Computed values

1. brownmillerite-type Sr<sub>2</sub>In<sub>2</sub>O<sub>5</sub>: r2SCAN energy of formation -2.36 eV per atom
2. Ti<sub>2</sub>PtPdSi<sub>4</sub> (Pm, monoclinic), (100) biaxial strain, ε = -1.2%: rVV10 volume 16.1 Å³ per atom
3. defect chalcopyrite ZnGa<sub>2</sub>Se<sub>4</sub>: PBEsol density 5.252 g/cm³, mean distance to the nearest neighbour 2.427 Å, lattice constant a 5.505 Å, lattice constant c 10.87 Å, mean distance from the Zn site to its 4 nearest neighbours 2.453 Å [lab value: density = 5.21 g/cm³ (defect chalcopyrite, structure uncertain), a = 5.496, c = 10.99 Å (thiogallate)]
4. Ga<sub>2</sub>AlPAs<sub>2</sub> (I-4m2, tetragonal): PBE theoretical smallest direct gap 1.073 eV
5. La<sub>2</sub>NiCuSb<sub>4</sub> (P-4m2, tetragonal): PET-OMat-S (machine-learned potential) elastic constant C11 112.1 GPa, elastic constant C12 41.12 GPa, elastic constant C13 49.84 GPa, elastic constant C33 80.66 GPa, elastic constant C44 -54.61 GPa
6. B<sub>4</sub>Sb<sub>3</sub>P (P-43m, cubic): PET-OMAD-S (machine-learned potential) lowest optical phonon at the zone centre (negative if imaginary) 121.0 cm⁻¹
7. HfMoN2 (P-3m1): PBE shear modulus (Hill average) 189.9 GPa, Young's modulus (Hill average) 466.1 GPa, elastic constant C11 465.7 GPa, elastic constant C12 151.1 GPa, elastic constant C13 173.7 GPa, elastic constant C33 677.3 GPa
8. W<sub>3</sub>SnSSe<sub>7</sub> (P3m1, trigonal), under biaxial strain of -2.4% in the (0001) plane, other dimensions fixed: PBE density of states within about 0.4 eV of the Fermi level 0.185 states/eV per atom
9. CrTiCN (Cm, monoclinic), +1.2% axial strain in the [010] direction: PBE net moment 0.00 μB per atom
10. NiTlFeO<sub>4</sub> (Pnma, orthorhombic): PBE+U largest spin moment on one atom 4.300 μB
11. NaAuTe (P6<sub>3</sub>/mmc, hexagonal), -0.5% axial strain in the [0001] direction: vdW-DF (remark: without LO-TO splitting) top optical phonon 167 cm⁻¹
12. CaBe<sub>2</sub>As<sub>2</sub> (P-3m1, trigonal), -2% axial strain in the [0001] direction: PET-OMAD-S+D3(BJ) (machine-learned potential) energy relative to the unstrained cell 2.992 meV/atom, uniaxial stress, positive in tension -2.830 GPa
13. La<sub>2</sub>ScInO<sub>6</sub> (P2<sub>1</sub>/c, monoclinic), (001) biaxial strain, ε = -2.4%: HSEsol theoretical band gap 6.04 eV
14. SnGeSi<sub>10</sub> (Cm, monoclinic), (010) biaxial strain, ε = -3.6%: PBE volume 20.7 Å³ per atom
15. zinc-blende CdS: LDA volume 23.7 Å³ per atom [lab value: volume = 24.81 Å³/atom (diffraction)]
16. Ta<sub>2</sub>Nb<sub>3</sub>N<sub>5</sub> (R-3m, rhombohedral): PBE energy of formation -0.95 eV per atom